Q: What does r2SCAN give for NaMn2CuAs2 (I41md)?
A: The highest magnetic moment on any atom is 3.95 μ_B, the volume magnetization μ_0M is 0.00 T and the energy gain of the FM state over the most stable alternative spin configuration is -425.1 meV per magnetic atom.

Q: What does r2SCAN+rVV10 give for Li2MnTe2 (P-3m1)?
A: The formation energy from the elements is -0.86 eV per atom.

Q: What does HSE06 give for K2AgLuCl6 (Fm-3m)?
A: The formation energy from the elements is -1.93 eV per atom.

Task: estimate the r2SCAN+U result for α-AgVO3 (C2/c).
Answer: ρ 4.75 g/cm^3 and decomposition energy (negative if stable) 7 meV atom⁻¹
In the lab, AgVO3 (orthorhombic) shows a density of 5200 kg/m³.

Task: estimate the r2SCAN result for Pd2CdIn (Fm-3m).
Answer: ρ 10.65 g/cm^3, E_coh 3.45 eV per atom and D(E_F) 0.339 per eV per atom

Task: estimate the r2SCAN+rVV10 result for KMn2SnO6 (Ama2).
Answer: shear modulus μ 32 GPa and elastic modulus 81 GPa

Q: What does PBE give for Na3AsS3 (sodium thioarsenite) (R3c)?
A: The V/N is 23.9 Å^3/atom.
Measurements on Na3AsS3 (P213) find a volume of 22.45 Å³/atom (diffraction).

Q: What does a study of an altermagnet's splitting in HSE06 (with r2SCAN+rVV10's k-mesh correction) give for FeNbO4 (I41md) (remark: from a coarse k-mesh)?
A: The average altermagnetic spin splitting (HSE06) is 0.126 eV.

Task: estimate the r2SCAN result for CeCuSn (P63mc).
Answer: ρ 7.34 g/cm^3, E_coh 4.31 eV per atom and D(E_F) 0.13 per eV per atom

Q: What does HSE06 give for Na4SrSI4 (P4/nmm)?
A: The theoretical energy gap is 3.95 eV.

Task: estimate the r2SCAN result for GdNi2Al3 (P6/mmm).
Answer: V/N 15.8 Å^3/atom

Q: What does r2SCAN give for La2IrPtAs2 (P-3m1)?
A: The ρ is 10.07 g/cm^3, the decomposition energy (negative if stable) is 49 meV atom⁻¹, the E_coh is 5.70 eV per atom and the D(E_F) is 0.66 per eV per atom.